First-principles data

Ga3PAsSb [P3m1] was studied in PBEsol+D3(BJ), where its cell volume per atom equals 23.3 A^3/atom.
CoPd5Si3 [I-4m2] was studied in BEEF-vdW, where its density of states within about 0.2 eV of the Fermi energy equals 0.410 states/eV per atom.
Mn [Fm-3m] (at 10 GPa) was studied in DFT-HSE06, where its density of states within about 0.2 eV of the Fermi energy equals 0.510 states/eV per atom and its Fermi-surface average of v<sub>F</sub> equals 8.791 10⁵ m/s.
B2 RuV (-1.2% uniaxial strain along [111]) was studied in SCAN, where its cell volume per atom equals 13.1 A^3/atom. When unstrained RuV (Pm-3m) is measured, the volume is 13.37 Å³/atom (diffraction).